Computed values

Crystal  Space group  System  Method  Remark  Result  measured
chalcopyrite lithium gallium selenide  -  magnesium atom occupying a lithium lattice site, 1 in every 8 substituted  DFT (r2SCAN)  -  a 5.878 angstrom; unit-cell edge length c 11.04 angstrom; average distance from the dopant site to its 4 nearest neighbors 2.570 angstrom; volume change per atom 2.198 %  -
Sc<sub>2</sub>YN<sub>3</sub>  P2/m, monoclinic  sulfur atom occupying a nitrogen lattice site (site 4 of 4), 1 in every 12 substituted  DFT (r2SCAN)  -  a 5.777 angstrom; b-axis lattice constant 3.330 angstrom; unit-cell edge length c 8.148 angstrom; average distance from the dopant site to its 6 nearest neighbors 2.496 angstrom; volume change per atom 3.840 %  -
manganese pyrovanadate (Mn<sub>2</sub>V<sub>2</sub>O<sub>7</sub>)  C2/m, monoclinic  niobium atom occupying a vanadium lattice site, 1 in every 6 substituted  DFT (PBEsol)  -  a 6.307 angstrom; b-axis lattice constant 8.657 angstrom; unit-cell edge length c 5.065 angstrom; average distance from the dopant site to its 4 nearest neighbors 1.865 angstrom; volume change per atom 2.447 %  -
Cd<sub>3</sub>S<sub>2</sub>Se  C2, monoclinic  -  DFT (PBE)  -  a 7.252 angstrom; b-axis lattice constant 4.108 angstrom; unit-cell edge length c 9.711 angstrom  -
manganese sulfide (MnS)  R-3m, rhombohedral  iron atom occupying a manganese lattice site, 1 in every 14 substituted  DFT (PBE)  -  a 3.624 angstrom; unit-cell edge length c 8.824 angstrom; average distance from the dopant site to its 6 nearest neighbors 2.521 angstrom; volume change per atom -0.831 %  -
ZrHfSr<sub>2</sub>O<sub>6</sub>  I4/m, tetragonal  lanthanum atom occupying a strontium lattice site, 1 in every 8 substituted  DFT (PBE)  -  a 5.793 angstrom; unit-cell edge length c 8.375 angstrom; average distance from the dopant site to its 8 nearest neighbors 2.661 angstrom; volume change per atom -0.007 %  -
Sn3Ge4Si5  P3m1  Ga substituting for Sn (next to 3 Si and 1 Sn), 16.7% Ga  DFT (PBEsol)  -  a 4.034 angstrom; unit-cell edge length c 20.29 angstrom; average distance from the dopant site to its 4 nearest neighbors 2.498 angstrom; volume change per atom -1.781 %  -
Al<sub>8</sub>Nb<sub>3</sub>  C2/m, monoclinic  zinc atom occupying an aluminum lattice site (site 2 of 4), 1 in every 24 substituted  DFT (PBE)  -  a 9.529 angstrom; b-axis lattice constant 3.834 angstrom; unit-cell edge length c 10.04 angstrom; average distance from the dopant site to its 12 nearest neighbors 2.840 angstrom; volume change per atom -0.031 %  -
ZrHf<sub>3</sub>N<sub>4</sub>  Pm-3m, cubic  titanium atom occupying a zirconium lattice site, 1 in every 4 substituted  DFT (PBE)  -  a 4.532 angstrom; average distance from the dopant site to its 6 nearest neighbors 2.220 angstrom; volume change per atom -1.194 %  -
NaCd3  Fm-3m  -  DFT (PBE)  -  a 7.179 angstrom; ρ 6.467 g/cm³; mean distance to the closest neighbouring atom 3.109 angstrom; average distance between Cd and its 8 nearest neighbours 3.109 angstrom  -
GeSiO<sub>4</sub>  Cmmm, orthorhombic  nitrogen atom occupying an oxygen lattice site (next to 1 Ge and 2 Si), biaxial ε<sub>∥</sub> = +2% on (001) ≡ {001}_tet, 12.5% N  DFT (PBEsol)  -  a 6.183 angstrom; b-axis lattice constant 6.252 angstrom; unit-cell edge length c 2.798 angstrom; average distance from the dopant site to its 3 nearest neighbors 1.883 angstrom; volume change per atom 1.037 %  -
iron mononitride (FeN)  I-4m2, tetragonal  selenium atom occupying a nitrogen lattice site, +2.4% equibiaxial strain parallel to (001), Se doping level 12.5%  DFT (PBEsol)  -  a 3.032 angstrom; unit-cell edge length c 4.341 angstrom; average distance from the dopant site to its 4 nearest neighbors 2.239 angstrom; volume change per atom 7.296 %  -
tetragonal ordered Ba₀.₅Ca₀.₅ZrO₃  P4/mmm, tetragonal  -  DFT (r2SCAN)  -  a 4.160 angstrom; unit-cell edge length c 8.316 angstrom; ρ 5.258 g/cm³; mean distance to the closest neighbouring atom 2.237 angstrom; average distance between Ca and its 12 nearest neighbours 2.900 angstrom  -
GeSi<sub>2</sub>N<sub>4</sub>  Pm, monoclinic  cerium atom occupying a silicon lattice site (site 3 of 4), 1 in every 8 substituted  DFT (PBE)  -  a 7.911 angstrom; b-axis lattice constant 3.057 angstrom; unit-cell edge length c 8.084 angstrom; average distance from the dopant site to its 4 nearest neighbors 2.125 angstrom; volume change per atom 6.780 %  -
Si3Ge5  P-43m  Al substituting for Si, 1 in 12  DFT (PBE)  -  a 5.661 angstrom; average distance from the dopant site to its 4 nearest neighbors 2.480 angstrom; volume change per atom 0.676 %  -
InAlZnO4  R3m  -  DFT (PBE)  -  a 3.294 angstrom; unit-cell edge length c 25.96 angstrom  -
Ge<sub>3</sub>C  R3m, rhombohedral  phosphorus atom occupying a germanium lattice site (site 9 of 12), 8.33% P doping  DFT (r2SCAN)  -  a 3.646 angstrom; unit-cell edge length c 70.95 angstrom; average distance from the dopant site to its 4 nearest neighbors 2.058 angstrom; volume change per atom -1.099 %  -
Sn<sub>2</sub>Au<sub>7</sub>Cs<sub>4</sub>  R-3m, rhombohedral  indium atom occupying a gold lattice site (6-fold site), 1 in every 14 substituted  DFT (PBEsol)  -  a 6.907 angstrom; unit-cell edge length c 29.35 angstrom; average distance from the dopant site to its 6 nearest neighbors 2.814 angstrom; volume change per atom 1.737 %  -
CdMgF<sub>4</sub>  Cmmm, orthorhombic  oxygen atom occupying a fluorine lattice site (4-fold site), biaxial ε<sub>∥</sub> = +1.5% on (010) ≡ {110}_tet, 12.5% O  DFT (PBEsol)  -  a 6.953 angstrom; b-axis lattice constant 7.060 angstrom; unit-cell edge length c 3.290 angstrom; average distance from the dopant site to its 4 nearest neighbors 2.249 angstrom; volume change per atom 0.235 %  -
WHfN  P31m, trigonal  oxygen atom occupying a nitrogen lattice site (site 2 of 2), 1 in every 9 substituted  DFT (LDA)  -  a 5.226 angstrom; unit-cell edge length c 4.962 angstrom; average distance from the dopant site to its 6 nearest neighbors 2.150 angstrom; volume change per atom 0.126 %  -
Hf<sub>2</sub>SeTe<sub>3</sub>  P3m1, trigonal  chlorine atom occupying a selenium lattice site, 1 in every 4 substituted  PBE+D3(BJ)  -  a 3.775 angstrom; unit-cell edge length c 13.49 angstrom; average distance from the dopant site to its 3 nearest neighbors 2.720 angstrom; volume change per atom -0.381 %  -
AlInSb<sub>2</sub>  P3m1, trigonal  -  DFT (PBEsol)  -  a 4.483 angstrom; unit-cell edge length c 21.97 angstrom  -
ferroelectric sodium nitrite  -  -  DFT (r2SCAN)  doubtful  a 3.457 angstrom  a = 3.518, b = 5.382, c = 5.535 Å (120 K, on the paper's own axes)
nickel monosilicide (NiSi)  -  slab cut parallel to the (001) plane, ≈14-Å-thick layer  DFT (PBEsol)  -  a 3.355 angstrom; b-axis lattice constant 5.112 angstrom; mean distance to the closest neighbouring atom 2.259 angstrom; vertical height h between the lowest and highest atoms 12.32 angstrom  -
Al<sub>2</sub>InP<sub>2</sub>As  P3m1, trigonal  selenium atom occupying a phosphorus lattice site (next to 3 Al and 1 In), 12.5% Se doping  DFT (PBEsol)  -  a 4.039 angstrom; unit-cell edge length c 9.824 angstrom; average distance from the dopant site to its 4 nearest neighbors 2.624 angstrom; volume change per atom 1.231 %  -
Ni<sub>2</sub>CoRu  Cm, monoclinic  -  DFT (PBEsol)  -  a 4.397 angstrom; b-axis lattice constant 2.539 angstrom; unit-cell edge length c 8.218 angstrom; ρ 10.21 g/cm³; mean distance to the closest neighbouring atom 2.470 angstrom; average distance between Ru and its 12 nearest neighbours 2.539 angstrom  -
C40 CrSi2  P6222  Nb substituting for Cr, 1 in 9  DFT (r2SCAN)  -  a 4.428 angstrom; unit-cell edge length c 6.340 angstrom; average distance from the dopant site to its 10 nearest neighbors 2.574 angstrom; volume change per atom 3.150 %  -
zinc-blende indium antimonide  -  tin atom occupying an antimony lattice site, 1 in every 16 substituted  DFT (PBE)  -  a 6.634 angstrom; average distance from the dopant site to its 4 nearest neighbors 2.829 angstrom; volume change per atom -0.025 %  -
Ca<sub>2</sub>Rb<sub>2</sub>AsSb  P4mm, tetragonal  at a (001) biaxial strain of +1.5%  DFT (PBEsol)  -  a 5.292 angstrom; unit-cell edge length c 8.050 angstrom  -
α-lithium oxide  -  zinc atom occupying a lithium lattice site, 1 in every 16 substituted  DFT (PBEsol)  -  a 4.691 angstrom; average distance from the dopant site to its 4 nearest neighbors 2.127 angstrom; volume change per atom 7.039 %  -
Al<sub>5</sub>Nb  P6<sub>3</sub>22, hexagonal  -  DFT (PBE)  -  a 5.007 angstrom; unit-cell edge length c 9.050 angstrom; ρ 3.850 g/cm³; mean distance to the closest neighbouring atom 2.810 angstrom; min. internuclear distance 2.808 angstrom  -
Sn<sub>2</sub>W  P6<sub>2</sub>22, hexagonal  antimony atom occupying a tin lattice site, 16.7% Sb doping  DFT (PBE)  -  a 5.247 angstrom; unit-cell edge length c 7.632 angstrom; average distance from the dopant site to its 10 nearest neighbors 3.004 angstrom; volume change per atom 1.436 %  -